First-principles data

double perovskite TaInBa2O6 by HSE06 hybrid DFT → calculated Eg^dir 5.93 eV
ZnLiAs in P63mc by HSE06 hybrid DFT → calculated Eg^dir 1.45 eV; vs lab value: ZnLiAs (F-43m): band gap 1.51 eV (300 K, optical absorption edge)
B-Gd2O3 by r2SCAN+rVV10 → calculated Eg^dir 4.00 eV; vs lab value: optical gap 5.1 eV (roughly, at an unstated temperature, by electron energy-loss spectroscopy, on a thinned polycrystal)
HgTlCl3 in Pnma by HSE06 hybrid DFT → calculated Eg^dir 3.45 eV; vs lab value: band gap 2.74 eV (single crystal, 292 K, optical absorption edge)
PdNa2H4 in I4/mmm by r2SCANh → calculated Eg^dir 3.37 eV, density 2.87 g/cm3, decomposition energy (negative if stable) -33 meV/atom
GaScMgO4 in R3m by HSE06 hybrid DFT → calculated Eg^dir 5.03 eV
AlSeCl in Pmn21 by HSE06 hybrid DFT → calculated Eg^dir 4.76 eV
BiAu3Se3 in R3c by HSE06 hybrid DFT → calculated Eg^dir 1.43 eV
Fe7Na4O12 in C2 by r2SCAN meta-GGA → calculated Eg^dir 0.32 eV
RbLi3BeO3 in Cmmm by HSE06 hybrid DFT → calculated Eg^dir 6.38 eV
LiSi2BO6 in P1 by r2SCAN meta-GGA → calculated Eg^dir 6.49 eV
perovskite CaCsH3 by r2SCAN meta-GGA → calculated Eg^dir 3.64 eV
MnCa4O5 in P21/m by r2SCAN+U → calculated Eg^dir 3.32 eV
OsGaSr2O6 in I4/m by r2SCAN meta-GGA → calculated Eg^dir 1.31 eV
LuHSe in P-6m2 by HSE06 hybrid DFT → calculated Eg^dir 2.72 eV
SnInZnN3 in Cm by r2SCANh → calculated Eg^dir 0.64 eV, density 6.71 g/cm3
Pb2TlSbTe4 in R3m by HSE06 hybrid DFT → calculated Eg^dir 0.49 eV
Na3SeS2 in P-62m by HSE06 hybrid DFT → calculated Eg^dir 2.14 eV
Cs2PtCl4 in P4/mmm by HSE06 hybrid DFT → calculated Eg^dir 3.61 eV
BiY4O4Br in Cmme by r2SCAN meta-GGA → calculated Eg^dir 1.69 eV
Cu3PS4 in I-42m by HSE06 hybrid DFT → calculated Eg^dir 2.28 eV
CsDyZnTe3 in Cmcm by HSE06 hybrid DFT (remark: 4f levels left out) → calculated Eg^dir 2.11 eV; vs lab value: band gap 2.12 eV (orthorhombic, approximate)
PaCsF6 in Cmme by HSE06 hybrid DFT → calculated Eg^dir 6.27 eV
cubic perovskite SrGeO3 by r2SCAN meta-GGA → calculated Eg^dir 1.71 eV; vs lab value: smallest direct gap 3.5 eV (cubic perovskite)